DFT results

| compound | space group | case | method | remark | result | measured |
|---|---|---|---|---|---|---|
| Ga2S2Te | Cc | +1.5% uniaxial strain along [100] | evGW0@PBEsol | - | calculated E_gap 2.98 eV | - |
| orthorhombic MnAlF₅ | Immm | - | DFT-HSE06 | - | highest spin magnetic moment among all atomic sites 4.403 μ_B | MnAlF5 (phase not stated): ordered moment 4.05 μB (for Mn, 1.2 K) |
| ZrAuGa | F-43m | +1.5% uniaxial strain along [001], other dimensions held | DFT-r2SCAN | - | elastic strain energy 2.415 meV per atom; applied uniaxial stress (σ > 0 for tension) 2.568 GPa | - |
| tetragonal WMn₂Pt | P4/mmm | - | SOGGA11 | - | DOS within ~0.4 eV of EF 0.976 states/eV per atom; spin polarisation of the electronic states near the Fermi level -15.98 %; highest spin magnetic moment among all atomic sites 0.886 μ_B | - |
| cubic ZnTiIrGa | F4̄3m | at the lattice parameters of MgTiIrGa | DFT-PBEsol | - | average nearest-neighbour interatomic distance 2.674 Å; ⟨dNN⟩ (Zn site, 8-fold coordination) 2.674 Å | - |
| Sr2PbO4-type cadmium orthostannate | - | under biaxial strain of +1.2% in the (100) plane | DFT-HSE06 | - | average volume per atom 12.8 A^3/atom | unstrained Cd2SnO4 (Pbam): volume 12.51 Å³/atom (diffraction) |
| trigonal ZrPtSSe₃ | P3m1 | under biaxial strain of +0.75% in the (0001) plane | HSE06+D3(BJ) | - | average volume per atom 21.5 A^3/atom | - |
| tetragonal CuSn₂ | I4/mcm | - | MS1 | - | DOS within ~0.2 eV of EF 0.390 states/eV per atom | - |
| orthorhombic perovskite potassium niobium oxide | - | - | DFT-r2SCAN | - | a 3.966 Å; lattice parameter b 5.716 Å; lattice parameter c 5.742 Å; ρ 4.593 g/cm³; average nearest-neighbour interatomic distance 2.071 Å; mean separation ⟨d⟩ between niobium and its 6 closest neighbors 2.018 Å | a = 4.007 Å (perovskite, on the paper's own axes), density 4.64 g/cm³ (rhombic) |
| Sn2GeS3Se3 | P3m1 | - | r2SCAN+D3(BJ)-ATM | - | lowest optical phonon frequency at Γ (imaginary shown as negative) 18.38 cm^-1 | - |
| rhombohedral Hg₆ZnS₂Se₅ | R3m | - | DFT-r2SCAN | - | a 4.260 Å; lattice parameter c 73.53 Å; ρ 7.449 g/cm³; average nearest-neighbour interatomic distance 2.578 Å | - |
| GaCl3 | P-1 | - | rMGGAC | - | calculated smallest valence-to-conduction band gap at the same k-point 5.646 eV | - |
| monoclinic Li₂ScYSe₄ | P2/m | - | DFT-r2SCAN | - | ρ 4.389 g/cm³; average nearest-neighbour interatomic distance 2.768 Å; a 6.839 Å; lattice parameter b 3.963 Å; lattice parameter c 6.865 Å; lattice angle β of the conventional cell 109.5 ° | - |
| tetragonal CuAlBr₄ (cuprous aluminum tetrabromide) | I4̄ | - | DFT-r2SCAN | - | average volume per atom 29.6 A^3/atom | CuAlBr4 (P-42c): volume 29.04 Å³/atom (293 K, diffraction) |
| rhombohedral Ga₅N₂As₃ | R3m | at the lattice parameters of Ga₅N₂P₃ | BEEF-vdW | - | DOS within ~0.2 eV of EF 0.064 states/eV per atom | - |
| Hg4SnPb3S4 | P3m1 | - | rev-vdW-DF2 | - | average electron effective mass 0.23 m₀ | - |
| tetragonal SrMgIn₂Al | I4̄m2 | - | PET-OMAD-S (machine-learned potential) | - | bulk modulus B 41 GPa | - |
| monoclinic Mg₂Sn₂P₃As | C2 | +2.25% (001) biaxial strain, out-of-plane dimension fixed | PET-MAD-S 1.6 (machine-learned potential) | - | lowest optical phonon frequency at Γ (imaginary shown as negative) 86.98 cm^-1 | - |
| trigonal ZrTi₄HfN₆ | P3m1 | - | PET-OMAD-S (machine-learned potential) | - | VRH shear modulus G 148.5 GPa; polycrystalline Young's modulus (Hill) 372.8 GPa; elastic constant C11 435.7 GPa; elastic constant C12 131.8 GPa; elastic constant C13 187.1 GPa; elastic constant C33 401.4 GPa | - |
| MnIr5 | P2/m | - | DFT (LDA) | - | magnetic moment per atom 0.31 μ_B/atom | - |
| tetragonal CaPb₄Se₅ | I4/m | - | DFT-r2SCAN | - | ρ 7.256 g/cm³; average nearest-neighbour interatomic distance 3.019 Å; a 9.710 Å; lattice parameter c 6.135 Å; mean separation ⟨d⟩ between selenium and its 6 closest neighbors 3.070 Å | - |
| trigonal BaSr₂ZnSi₂O₈ | P3̄m1 | under biaxial strain of -0.75% in the (112̄0) plane | DFT-PBEsol | without LO-TO splitting | highest Γ-point phonon frequency 1003 cm^-1 | - |
| KCoSe2 | R3m | - | DFT (LDA) | - | calculated E_gap 0.43 eV | - |
| tetragonal BaCo₂Sb₂ | I4/mmm | at the lattice parameters of BaRh₂Sb₂ | TM | - | calculated E_gap 0.00 eV | - |